Formula & Symmetry & System & Theory & Volume [Å³/atom] & experiment \\
\hline
CH4O2Se & P-1 & - & PBE+D3 & 10.7 & - \\
copper tantalum telluride (Cu$_3$TaTe$_4$) & P$\bar{4}$3m & - & r2SCAN+rVV10 & 25.7 & - \\
ZnNiMn$_2$C & P4/mmm & - & DFT (r2SCAN) & 11.9 & - \\
V$_2$CsSe$_2$F & P4/mmm & - & DFT (r2SCAN) & 23.1 & - \\
Li2V(PO4)F2 & P1 & - & r2SCAN+U & 9.7 & - \\
Na2SiO3 & Cmc21 & - & PBE0 & 12.9 & volume = 12.58 Å³/atom (diffraction) \\
UAuS & P4/nmm & - & DFT-PBE & 21.0 & - \\
tin selenide (SnSe) & I4$_1$/amd & - & DFT (r2SCAN) & 27.4 & SnSe (Fm-3m): volume = 27.27 Å³/atom (diffraction) \\
K2Cu2GeS4 & C222 & - & hybrid DFT (HSE06) & 21.9 & - \\
RhNb$_4$Si & P4/mcc & spin-restricted & DFT (r2SCAN) & 16.7 & - \\
NiFeP & I$\bar{4}$m2 & - & DFT (r2SCAN) & 12.1 & - \\
Mn$_2$VH$_6$ & Immm & - & DFT (r2SCAN) & 6.9 & - \\
hexagonal lanthanum oxysulfide & - & spin-restricted & DFT (r2SCAN) & 19.9 & La2O2S (P-3m1): volume = 19.70 Å³/atom (diffraction) \\
PdCsP & P4/nmm & - & DFT-PBE & 36.2 & - \\
Mg3CrS4 & Pm-3m & - & DFT (r2SCAN) & 17.3 & - \\
PtCoK$_2$F$_6$ & P4/m & - & r2SCAN+U & 14.7 & - \\